Calculated properties

## At<sub>2</sub>Br<sub>4</sub>Cs<sub>2</sub>Nb (space group I4/mmm)
HSE06 results
theoretical least direct gap: 1.09 eV

## At<sub>3</sub>Cr (space group R-3)
HSE06 results
theoretical least direct gap: 1.43 eV

## HfPaSe<sub>4</sub> (space group C2/m)
HSE06 results
theoretical least direct gap: 1.52 eV

## Cs<sub>2</sub>Li<sub>2</sub>Te<sub>4</sub>Th (space group C2/m)
HSE06 results
theoretical least direct gap: 2.08 eV
theoretical band gap with spin-orbit coupling: 1.84 eV
theoretical least direct gap with spin-orbit coupling: 1.84 eV

## Br<sub>9</sub>Cr<sub>2</sub>Cs<sub>3</sub>Sr (space group P-3m1)
HSE06 results
theoretical least direct gap: 1.55 eV

## F<sub>2</sub>Hg<sub>3</sub>S<sub>2</sub> (space group I2<sub>1</sub>3)
HSE06 results
theoretical least direct gap: 3.39 eV
theoretical band gap with spin-orbit coupling: 3.24 eV
theoretical least direct gap with spin-orbit coupling: 3.40 eV

## OPoU (space group P4/nmm)
HSE06 results
theoretical least direct gap: 0.12 eV

## lithium metaniobate (space group Pbcm)
HSE06 results
theoretical least direct gap: 4.38 eV
theoretical band gap with spin-orbit coupling: 4.31 eV
measured: LiNbO3 (R3c): smallest direct gap = 4.3 eV (single crystal, 298 K, direct transition), optical gap = 3.7 eV (single crystal)

## filled β-cristobalite-type CsN<sub>2</sub>Ta
HSE06 results
theoretical least direct gap: 3.15 eV
theoretical band gap with spin-orbit coupling: 3.07 eV
theoretical least direct gap with spin-orbit coupling: 3.07 eV
measured: band gap = 2.2 eV (powder, diffuse reflectance)

## Cl<sub>6</sub>Li<sub>2</sub>Np (space group P4<sub>2</sub>/mnm)
r2SCAN results
theoretical least direct gap: 1.74 eV
theoretical band gap with spin-orbit coupling: 1.61 eV

## zirconium(IV) oxide (space group P4/nbm)
r2SCAN results
theoretical least direct gap: 4.67 eV
measured: ZrO2 (monoclinic, P21/c): smallest direct gap = 5.3 eV (electron energy loss spectroscopy)

## vanadium trifluoride oxide (space group Pna2<sub>1</sub>)
HSE06 results
theoretical least direct gap: 5.14 eV
theoretical band gap with spin-orbit coupling: 5.10 eV

## As<sub>4</sub>BrFrO<sub>6</sub> (space group P6/mmm)
HSE06 results
theoretical least direct gap: 4.59 eV
theoretical band gap with spin-orbit coupling: 4.21 eV
theoretical least direct gap with spin-orbit coupling: 4.57 eV

## Ca2ZnMnO5 (space group Cmc21)
HSE06 results
theoretical least direct gap: 2.71 eV

## InGa2F9 (space group P321)
HSE06 results
theoretical least direct gap: 7.00 eV
theoretical band gap with spin-orbit coupling: 6.91 eV

## RbK3Cd2H8 (space group P-3m1)
HSE06 results
theoretical least direct gap: 4.14 eV
theoretical band gap with spin-orbit coupling: 4.14 eV

## CaGeMg (space group P-62m)
HSE06 results
theoretical least direct gap: 0.26 eV
theoretical band gap with spin-orbit coupling: 0.23 eV
theoretical least direct gap with spin-orbit coupling: 0.23 eV

## Cs2NaAu3(CN)6 (space group P63/mmc)
HSE06 results
theoretical least direct gap: 3.09 eV
theoretical band gap with spin-orbit coupling: 2.84 eV
theoretical least direct gap with spin-orbit coupling: 2.84 eV

## Cl<sub>5</sub>NaNpRb (space group C2/c)
HSE06 results
theoretical least direct gap: 3.70 eV

## Rb2MnBrCl5 (space group I4mm)
HSE06 results
theoretical least direct gap: 1.83 eV

## AsIZn<sub>2</sub> (space group I-42d)
HSE06 results
theoretical least direct gap: 2.30 eV
theoretical band gap with spin-orbit coupling: 2.10 eV
theoretical least direct gap with spin-orbit coupling: 2.10 eV

## CaF<sub>11</sub>Pd<sub>2</sub> (space group I4/mcm)
HSE06 results
theoretical least direct gap: 0.20 eV

## Br<sub>6</sub>Ca<sub>2</sub>Cd (space group C2/m)
HSE06 results
theoretical least direct gap: 4.37 eV
theoretical band gap with spin-orbit coupling: 4.27 eV

## VOF (space group Pmn21)
HSE06 results
theoretical least direct gap: 2.11 eV

## AlGa<sub>2</sub>S<sub>6</sub>Sc (space group C2/c)
HSE06 results
theoretical least direct gap: 2.55 eV
theoretical band gap with spin-orbit coupling: 2.31 eV

## LiPaVS4 (space group Imma)
HSE06 results
theoretical least direct gap: 1.89 eV
theoretical band gap with spin-orbit coupling: 1.67 eV

## C<sub>6</sub>N<sub>4</sub>O (space group P2<sub>1</sub>/c)
HSE06 results
theoretical least direct gap: 5.80 eV
theoretical band gap with spin-orbit coupling: 5.80 eV

## CuMnIrO6 (space group C2/c)
HSE06 results
theoretical least direct gap: 1.50 eV

## SrEuNiO2Br2 (space group I4mm)
HSE06 results
theoretical least direct gap: 1.58 eV

## Br<sub>4</sub>GeLiRb (space group P2<sub>1</sub>/m)
HSE06 results
theoretical least direct gap: 3.51 eV
theoretical band gap with spin-orbit coupling: 3.48 eV

## C18H18ClN3O4 (space group P1)
HSE06 results
theoretical least direct gap: 4.06 eV
theoretical band gap with spin-orbit coupling: 4.02 eV

## PoSn (space group R3m)
HSE06 results
theoretical least direct gap: 0.22 eV
theoretical band gap with spin-orbit coupling: 0.00 eV